{"formula": "LiFeP", "sg": "P4/nmm", "case": "-3% strain applied along the [001] axis", "xc": "DFT-r2SCAN", "remark": "without LO-TO splitting", "maximum zone-center phonon frequency (no LO-TO splitting) [cm-1]": 429}
{"formula": "BiInGa₂O₆", "sg": "R3", "case": "+3.6% shear, axes [1-100] and [0001]", "xc": "DFT-PBEsol", "remark": "doubtful", "hole eff. mass (directional harmonic avg.) [m_e]": 2.126}
{"formula": "Ta8C5", "sg": "R-3m", "case": "+3% uniaxial strain along [0001]", "xc": "DFT-PBE", "DOS within ~0.4 eV of E_F [states/eV per atom]": 0.438, "total energy per atom referenced to zero strain [meV/atom]": 11.55, "uniaxial stress σ (positive in tension) [GPa]": 9.318}
{"formula": "Sr₅Cd₄Al", "sg": "P4/mmm", "xc": "DFT-PBEsol", "C33 [GPa]": 47.18, "C44 [GPa]": 27.29}
{"formula": "rock-salt TaC", "sg": "Fm-3m", "xc": "RPBE", "cell volume per atom [Å³/atom]": 11.4, "experiment": "volume = 11.04 Å³/atom (diffraction)"}
{"formula": "Ga7N2As5", "sg": "R3m", "xc": "SevenNet-l3i5 (machine-learned potential)", "cell volume per atom [Å³/atom]": 20.0}
{"formula": "Pb₂ScTaS₆", "sg": "Pmma", "xc": "PET-OMAD-S (machine-learned potential)", "cell volume per atom [Å³/atom]": 22.1}
{"formula": "HfZr₃O₈", "sg": "Pmm2", "case": "biaxially strained by +0.8% in the (100) plane", "xc": "PET-MAD-S 1.6+D3(BJ) (machine-learned potential)", "cell volume per atom [Å³/atom]": 11.3}
{"formula": "TiFeCoNi", "sg": "P4mm", "case": "in the unit cell of TiFeCoPt", "xc": "DFT-PBE", "calculated band gap [eV]": 0.00}
{"formula": "Hf₂TiNb₂N₅", "sg": "Immm", "case": "under biaxial strain of +2.25% in the (010) plane, other dimensions fixed", "xc": "DFT-PBE", "calculated band gap [eV]": 0.00}
{"formula": "HfFe₆Al₆", "sg": "Immm", "xc": "DFT-PBE", "formation energy [eV atom⁻¹]": -0.39}
{"formula": "Sc₂GaAlO₆", "sg": "R3", "xc": "SevenNet-l3i5 (machine-learned potential)", "softest optical mode frequency at q = 0 (negative if unstable) [cm-1]": 180.3}